{"compound": "YPt", "space_group": "No. 63", "method": "HSE", "calculated band gap [eV]": 0.00}
{"compound": "Li3MoO3F3", "space_group": "No. 146", "system": "under 1.5 GPa pressure", "method": "LDA", "calculated band gap [eV]": 4.05}
{"compound": "Os3As2", "space_group": "No. 164", "system": "[0001], [11-20] shear strain component = +1.5%", "method": "HISS", "calculated band gap [eV]": 0.00}
{"compound": "MgRuO4", "space_group": "No. 30", "system": "under biaxial strain of +0.8% in the (001) plane", "method": "HSE", "remark": "doubtful: it relaxed to a cell whose proportions differ from the given one's by over 8%", "calculated band gap [eV]": 0.88}
{"compound": "Li3LaBi2", "space_group": "No. 164", "method": "HSE", "calculated band gap [eV]": 0.30}
{"compound": "WTiMo2Te8", "space_group": "No. 25", "system": "under 0.5 GPa pressure", "method": "HSE", "calculated band gap [eV]": 0.00}
{"compound": "Pb3Zn2S5", "space_group": "No. 12", "method": "PBE0", "calculated band gap [eV]": 1.61}
{"compound": "Rb2TiF4Cl2", "space_group": "No. 12", "method": "LDA", "calculated band gap [eV]": 3.33}
{"compound": "wurtzite gallium monophosphide", "space_group": "No. 186", "method": "HSE", "calculated band gap [eV]": 2.17, "experiment": "GaP (P63mc): band gap = 2.19 eV (nanostructure, film, 10 K, photoluminescence excitation)"}
{"compound": "LaScNi2Sn2", "space_group": "No. 164", "system": "[11-20], [0001] shear strain component = +1.5%", "method": "HISS", "calculated band gap [eV]": 0.00}
{"compound": "NaAuF4", "space_group": "C2/m", "method": "GGA-PBEsol", "calculated band gap [eV]": 2.28}
{"compound": "V2Rh2ZnIn", "space_group": "No. 99", "method": "HSE", "calculated band gap [eV]": 0.00}